Simulation summary

We ran DFT-PBEsol on wurtzite ZnS [P6₃mc, #186] (+3% biaxial (112̄0) strain at constant perpendicular cell length) and found that its average electron effective mass is 0.16 m0. When unstrained ZnS (P63mc) is measured, the electron mass is 0.28 m_e (experimental value quoted from Madelung's 1992 compilation). When Sn₂NiF₆ [P3̄, #147] (ferromagnetically ordered) is calculated with DFT (r2SCAN), the average electron effective mass is 2.12 m0.